DFT results

At the PBE+D3(BJ) level, MoPtS₄ (P2/m) shows a lowest zone-centre optic mode frequency (negative when imaginary) of -71.90 cm^-1.
According to SCAN, Sr₂RuNbO₆ (P4/mmm) (remark: doubtful: it includes the strain energy of another functional's geometry) has a ΔEf of -2.64 eV atom⁻¹.
According to r2SCAN+rVV10, vacancy-ordered double perovskite cesium hexaiodoplatinate (ε_biax = +1.6% in the (111) plane) has a strain energy of 1.732 meV per atom and a direction-averaged in-plane stress σip (positive for tension) of 0.434 GPa.
According to DFT-PBE, BaAg₂ZrTe₄ (Cmm2) (ε_[010] = +1%, uniaxial) has a longest center-to-vertex distance in the Ba coordination polyhedron of 3.812 Å and a mean lateral strain ε_lat of -0.139 %.
At the DFT-PBE level, Pb2HfTiO6 (P4/mmm) shows a computed E_gap of 1.70 eV.
According to DFT-r2SCAN, cubic perovskite caesium germanium bromide has a hole eff. mass (directional harmonic avg.) of 0.061 mₑ, a VRH shear modulus G of 15.06 GPa, an E_VRH of 37.84 GPa, an elastic stiffness constant C11 of 54.75 GPa and an elastic stiffness constant C12 of 11.51 GPa.
At the DFT-PBEsol level, lithium manganese dioxide (LiMnO₂) (P-1) shows a ΔEf of -1.92 eV atom⁻¹. When LiMnO2 (Pmmn) is measured, the formation enthalpy is -839.4 kJ/mol, or -2.175 eV/atom (powder, 300 K).
According to BLYP, WP (P-6m2) has a ΔEf of -0.24 eV atom⁻¹.
According to DFT-PBE, TiNbRu₂ (Fm-3m) (remark: without LO-TO splitting) has a highest phonon wavenumber at q = 0 (without LO–TO splitting) of 210 cm^-1.
According to DFT-PBE, GaAlP₂ (P-4m2) (ε_biax = +1% in the (001) plane) has a lowest zone-centre optic mode frequency (negative when imaginary) of 125.2 cm^-1, an average high-frequency dielectric constant of 9.408 and a zero-frequency electronic refractive index (directional average) of 3.067.
At the DFT (LDA) level, CaPbTi2O6 (P4mm) (+1.2% uniaxial strain along [110]) shows a computed E_gap of 1.91 eV.
At the PET-OMat-S (machine-learned potential) level, ScTaMnCo (P4mm) shows an elastic stiffness constant C44 of 56.25 GPa, a ν (Hill average) of 0.301, a longitudinal sound speed in the polycrystalline material of 5.098 km s⁻¹, a S-wave velocity of the polycrystalline material of 2.720 km s⁻¹ and a Debye temperature ΘD from the average sound velocity of 368.2 K.
According to DFT (LDA), MnFe₃ (C2/m) (ε_[100] = +1.5%, uniaxial) has a volume per atom of 9.8 Å3/atom.
According to DFT-r2SCAN, L21 Ru₂FeSn has a ΔEf of -0.10 eV atom⁻¹.
At the vdW-DF-cx level, HfGe₃O₈ (Immm) (remark: doubtful: it includes the strain energy of another functional's geometry) shows a ΔEf of -2.13 eV atom⁻¹.
According to DFT-PBEsol, silicon dioxide (SiO₂) (Cmce) (ε_[010] = +1%, uniaxial) has a longest center-to-vertex distance in the O coordination polyhedron of 1.619 Å and a mean lateral strain ε_lat of -0.110 %.